PBE gives CaY2Ge2 in P4/mbm a cell volume per atom of 24.9 Å³ per atom. PBE+U predicts that monoclinic Au2F14Hf2Mn in C2/m has a cell volume per atom of 15.7 Å³ per atom. SevenNet-0 (machine-learned potential) predicts that In5P3As2 in I-4m2 has a cell volume per atom of 27.5 Å³ per atom. PBEsol predicts that Zn6WTeN8 in Pm (+1.2% uniaxial strain along [001]) has a total energy per atom referenced to zero strain of 0.955 meV/atom and a uniaxial stress σ (positive in tension) of 2.183 GPa. r²SCAN predicts that 3R-moly disulfide ((0001)-plane biaxial strain: +0.5%) has a directionally averaged hole effective mass (harmonic mean) of 0.624 m_e. When unstrained MoS2 (2H, P63/mmc) is measured, the hole mass is 0.8 m_e (in the basal plane, 20 K, ARPES). r²SCAN+D3(BJ) predicts that trigonal zirconium(IV) telluride in P-3m1 has a C13 of 10.17 GPa, a C33 of 36.01 GPa, a C44 of 14.84 GPa and a ν_H of 0.197. PBE gives tetragonal Mn5Pt2Re in P4/mmm a density of electronic states g(E) within roughly 0.2 eV on either side of the Fermi level of 0.783 states/eV per atom, a degree of spin polarisation around E_F of -6.00 % and a maximum spin magnetic moment on a single atom of 3.139 Bohr magnetons. LDA gives orthorhombic O8Sn3Ti in C222 a calculated electronic band gap of 2.25 eV. PBE+D3(BJ) predicts that trigonal CaH2O2 in P-3m1 ((0001)-plane biaxial strain: +3%) has an a-axis lattice constant of 3.696 Å, a c of 4.678 Å, a density of 2.224 g/cc, an average nearest-neighbour interatomic distance of 1.260 Å, a shortest H–neighbor distance in the first coordination shell of 0.974 Å and a longest H–X distance (X = first-shell neighbor) of 0.974 Å. When unstrained CaH2O2 (portlandite, P-3m1) is measured, a = 3.585, c = 4.895 Å and the density is 2.26 g/cm³ (X-ray density). MACE-MPA-0 (machine-learned potential) predicts that TiAl3-type Pd3Ta has a cell volume per atom of 15.5 Å³ per atom. As measured, it has a volume of 15.01 Å³/atom (diffraction). PBE predicts that rhombohedral O3Rb2Sn2 in R-3m has a cell volume per atom of 24.6 Å³ per atom. Experiment gives it a volume of 23.07 Å³/atom (diffraction). PET-OMat-S (machine-learned potential) predicts that trigonal As2HgO6 in P-31m (remark: without LO-TO splitting) has an ω_max(Γ) of 690 1/cm.